{"compound": "TiCoNi2Al2", "space_group": "Amm2", "system": "+1.6% uniaxial strain along [010], other dimensions held", "method": "r2SCAN", "mean distance to the nearest neighbour [Å]": 2.427, "shortest distance from Ti to its first shell of neighbours [Å]": 2.481, "longest distance from Ti to its first shell of neighbours [Å]": 3.113}
{"compound": "Cs3Mn2FeF9", "space_group": "P63/mmc", "method": "r2SCAN", "net moment [μB per atom]": 0.00}
{"compound": "L10 NiCu", "space_group": "P4/mmm", "system": "+4.5% biaxial strain in the (100) plane", "method": "EAM (force field)", "lowest optical phonon at the zone centre (negative if imaginary) [cm⁻¹]": 148.2}
{"compound": "CrFeAs2", "space_group": "P-3m1", "method": "MACE-MPA-0 (machine-learned potential)", "remark": "doubtful: it relaxed to a cell whose proportions differ from the given one's by over 8%", "volume [Å³ per atom]": 15.1}
{"compound": "fluorite hafnium oxide", "method": "LDA", "lattice constant a [Å]": 4.985, "density [g/cm³]": 11.29, "mean distance to the nearest neighbour [Å]": 2.159, "experiment": "a = 5.12 Å (fluorite), density 10.3 g/cm³ (fluorite, high-temperature phase)"}
{"compound": "ordered Ta0.5Nb0.5MoP2", "space_group": "Amm2", "method": "MACE-MPA-0 (machine-learned potential)", "lowest optical phonon at the zone centre (negative if imaginary) [cm⁻¹]": 100.6}
{"compound": "InGa2Al2P5", "space_group": "R3m", "system": "+3% biaxial strain in the (11-20) plane", "method": "PET-MAD-S 1.6 (machine-learned potential)", "volume [Å³ per atom]": 22.4}
{"compound": "NiPt3Si4", "space_group": "Pm", "system": "+1% biaxial strain in the (100) plane", "method": "PBE", "longest distance from Ni to its first shell of neighbours [Å]": 2.920, "strain normal to the (100) plane [%]": -0.824}
{"compound": "beta-scandium", "method": "PBEsol", "volume [Å³ per atom]": 23.9, "experiment": "Sc (P63/mmc): volume 24.97 Å³/atom (diffraction)"}
{"compound": "white tin (tin)", "method": "GFN1-xTB (tight binding)", "energy relative to the diamond structure [meV/atom]": -642.4}
{"compound": "WTiSi2", "space_group": "Pmm2", "system": "+2% biaxial strain in the (001) plane, other dimensions held", "method": "r2SCAN", "density of states within about 0.2 eV of the Fermi level [states/eV per atom]": 0.372, "mean Fermi velocity [10⁵ m/s]": 6.484, "energy relative to the unstrained cell [meV/atom]": 15.26, "mean in-plane stress, positive in tension [GPa]": 8.199}
{"compound": "ordered MoSe1.5Te0.5", "space_group": "P3m1", "system": "+2.4% biaxial strain in the (0001) plane", "method": "PET-OMAD-S+D3(BJ) (machine-learned potential)", "volume [Å³ per atom]": 20.3}
{"compound": "ordered Ta0.6Nb0.4C", "space_group": "R-3m", "system": "-0.5% biaxial strain in the (0001) plane", "method": "r2SCAN", "volume [Å³ per atom]": 11.2}
{"compound": "ζ′-Ag2Ga", "method": "PBE", "volume [Å³ per atom]": 17.3}
{"compound": "vanadium dioxide (VO2)", "space_group": "P42/mnm", "system": "on the lattice of SnO2", "method": "PBE", "density of states within about 0.2 eV of the Fermi level [states/eV per atom]": 1.065, "spin polarisation near the Fermi level [%]": 100, "largest spin moment on one atom [μB]": 1.067}
{"compound": "PdCo2", "space_group": "P-3m1", "method": "PBEsol", "volume [Å³ per atom]": 12.0}
{"compound": "TaNbO5", "space_group": "Pm", "system": "+2% uniaxial strain along [001]", "method": "HSE06", "calculated band gap [eV]": 3.48}
{"compound": "LiAuPbN2", "space_group": "P-4m2", "method": "PET-OMat-S (machine-learned potential)", "remark": "without LO-TO splitting", "top optical phonon [cm⁻¹]": 412}
{"compound": "Mn8Co13Ga2C6", "space_group": "Fm-3m", "method": "PBE", "lattice constant a [Å]": 10.46}
{"compound": "ordered GaP0.5As0.5", "space_group": "R3m", "method": "PBE", "energy of formation [eV per atom]": -0.38}
{"compound": "HfTeF2", "space_group": "P4/mmm", "system": "-1% biaxial strain in the (001) plane", "method": "PBE", "remark": "doubtful: the gap is so narrow that the bands may be crossed or inverted", "calculated smallest direct gap [eV]": 0.169}
{"compound": "SrLaAlO4", "space_group": "I4mm", "method": "SevenNet-0 (machine-learned potential)", "lowest optical phonon at the zone centre (negative if imaginary) [cm⁻¹]": 104.7}
{"compound": "CoCu2", "space_group": "I4/mmm", "method": "PBE", "volume [Å³ per atom]": 11.6}
{"compound": "lutetium tantalate (LuTaO4)", "space_group": "P-4m2", "system": "at 4.5 GPa", "method": "HSE06@PBE", "calculated band gap [eV]": 4.51}
{"compound": "B2 NiGa", "method": "PBEsol", "Poisson's ratio (Hill average)": 0.374}
{"compound": "W2MoReSe8", "space_group": "P3m1", "system": "-2% uniaxial strain along [1-100]", "method": "PBE+D3(BJ)", "mean transverse strain [%]": 0.356}
{"compound": "platinum silicide (PtSi)", "space_group": "F-43m", "system": "at 12 GPa", "method": "r2SCAN", "remark": "without LO-TO splitting", "top optical phonon [cm⁻¹]": 413}
{"compound": "MnPtNi6", "space_group": "P4/mmm", "system": "+1% uniaxial strain along [110]", "method": "MACE-MPA-0 (machine-learned potential)", "volume [Å³ per atom]": 11.9}
{"compound": "NiAuAl", "space_group": "I-4m2", "system": "on the lattice of NiCuAl", "method": "PBE", "density of states within about 0.2 eV of the Fermi level [states/eV per atom]": 0.505, "mean Fermi velocity [10⁵ m/s]": 7.648, "largest spin moment on one atom [μB]": 0.000}
{"compound": "CdZnSe2", "space_group": "P-4m2", "method": "PBE", "energy relative to the P3m1 structure [meV/atom]": -13.93}
{"compound": "MoZrN2", "space_group": "P4/mmm", "method": "vdW-DF", "remark": "without LO-TO splitting", "top optical phonon [cm⁻¹]": 451}
{"compound": "NaWO3", "space_group": "Pm-3m", "method": "PBEsol", "remark": "doubtful", "density of states within about 0.2 eV of the Fermi level [states/eV per atom]": 0.185}